Calculated properties

Calculations on SnSeS [Pnma, #62] with HSE06 hybrid DFT yield a theoretical band gap of 0.9 eV. In the lab, SnSeS (alloy, P-3m1) shows a band gap of 1.59 eV (nanostructure, diffuse reflectance).
With HSE06 hybrid DFT, we obtain for LuCuO2 [R-3m] a theoretical band gap of 3.9 eV.